First-principles data

According to SevenNet-0 (machine-learned potential), Sr2SbTaO6 (P4/mmm, No. 123) (remark: without LO-TO splitting) has an ω_max(Γ) of 613 cm-1. At the optB88-vdW level, GeSc4Te7 (P-3m1, No. 164) shows a directionally averaged hole effective mass (harmonic mean) of 0.367 mₑ, a Voigt–Reuss–Hill shear modulus of 24.21 GPa, a Young's modulus (Voigt–Reuss–Hill average) of 60.85 GPa, a C11 of 81.29 GPa and a C12 of 22.57 GPa. At the DFT-PBEsol level, Na3InF6 (Fm-3m, No. 225) (remark: doubtful) shows a directionally averaged hole effective mass (harmonic mean) of 3.408 mₑ. At the PBE0 level, HfZrSi2O8 (P2, No. 3) (cell parameters taken from HfTiSi2O8) shows a theoretical lowest direct band-gap energy E_dir of 6.640 eV. At the DFT-PBE level, Ga2PSb (R-3m, No. 166) shows a DOS near EF (about ±0.2 eV) of 0.444 states/eV per atom and a Fermi velocity averaged over the Fermi surface of 9.122 10⁵ m/s. At the vdW-DF2 level, LiLa2RuO6 (P21/c) (-2.25% biaxial strain in the (010) plane) shows a theoretical E_gap of 0.3 eV. According to DFT (r2SCAN), PbGeP2 (P3m1) has an effective mass of electrons of 0.32 mₑ. Experimentally, WN (phase not stated) has a formation enthalpy of -24 kJ/mol. According to r2SCAN+SOC, WN (P63mc) has an E_f of -0.1 eV per atom. Experiment gives BiTaO4 (P-1) a band gap of 3.06 eV (powder, UV-vis diffuse reflectance). At the HSE03 level, BiTaO4 (Cmmm, No. 65) shows a theoretical lowest direct band-gap energy E_dir of 2.613 eV. At the DFT (r2SCAN) level, LiCr4Co3O12 (Im-3, No. 204) shows a net spin moment of 0.2 μB/atom. According to PET-OMat-S (machine-learned potential), HfZrWMo3 (R3m) (+3% biaxial strain in the (0001) plane, other dimensions held) has an energy relative to the unstrained structure of 41.21 meV/atom and a direction-averaged in-plane stress σip (positive for tension) of 11.37 GPa. According to DFT-PBE, AlInAsSb (Pmm2, No. 25) has a wavenumber of the lowest-lying optical phonon at the Brillouin zone centre (negative if imaginary) of 57.71 cm-1.